Simulation summary

fluorite-type CoSi2 (Fm-3m) (-4.5% biaxial strain in the (001) plane, other dimensions held) was studied in AM05, where its density of states within about 0.2 eV of the Fermi level equals 0.307 states/eV per atom, its mean Fermi velocity equals 7.955 10⁵ m/s, its energy relative to the unstrained cell equals 77.00 meV/atom and its mean in-plane stress, positive in tension equals -24.66 GPa.
Within BLYP, Ni5Pt (Cmmm, #65) (+1% uniaxial strain along [001]) is found to have a calculated band gap of 0.0 eV.
Within DFT (PBEsol), SnMgNa2 (P63/mmc, #194) (-1% uniaxial strain along [0001]) is found to have an energy relative to the unstrained cell of 0.474 meV/atom and a uniaxial stress, positive in tension of -0.419 GPa.
Within PBE+D3(BJ), HfS2 (P-3m1, #164) (on the lattice of NbS2) is found to have a density of states within about 0.2 eV of the Fermi level of 0.112 states/eV per atom.
Within DFT (PBE), Al9Fe3Y (C2/m, #12) is found to have a volume of 15 Å³/atom.
NiPtSi (I-4m2, #119) was studied in optB88-vdW (remark: doubtful: it includes the strain energy of another functional's geometry), where its formation energy equals -0.5 eV/atom.
Within PBEsol+SOC, CsCl-type InRh (remark: doubtful) is found to have a mean Fermi velocity of 3.731 10⁵ m/s.
Within r2SCAN+D3(BJ), InS (P63/mmc) is found to have a calculated smallest direct gap of 1.223 eV. In the lab, InS (orthorhombic, Pnnm) shows a smallest direct gap of 2.58 eV (single crystal, 10 K, optical absorption).
Within HSE06@PBE, Cd2SSe (P3m1, #156) (+0.75% uniaxial strain along [0001]) is found to have a calculated smallest direct gap of 1.444 eV.
Al3AsSb2 (Imm2, #44) (-3% biaxial strain in the (001) plane, other dimensions held) was studied in PBE+D3(BJ), where its calculated band gap equals 1.0 eV.
WMoS4 (P-6m2, #187) (+2% biaxial strain in the (0001) plane) was studied in DFT-LDA (remark: without LO-TO splitting), where its highest zone-center phonon frequency equals 464 cm-1.
MoSeTe (R3m, #160) was studied in PBE+D3(BJ), where its lowest optical phonon at the zone centre (negative if imaginary) equals 138.5 cm⁻¹.
Ge3Si (P-4m2, #115) was studied in DFT (PBEsol), where its elastic Debye temperature equals 398.0 K.
MoTi (R-3m, #166) was studied in rSCAN, where its calculated band gap equals 0.0 eV.
TaZrSi2 (Immm, #71) was studied in r2SCAN meta-GGA (remark: doubtful: it includes the strain energy of another functional's geometry), where its formation energy equals -0.4 eV/atom.
Within DFT (PBE), Cu3CoNi2P3 (Amm2) (-1.5% biaxial strain in the (010) plane, other dimensions held) is found to have a mean distance to the nearest neighbour of 2.278 Å, a shortest distance from P to its first shell of neighbours of 2.191 Å and a longest distance from P to its first shell of neighbours of 2.497 Å.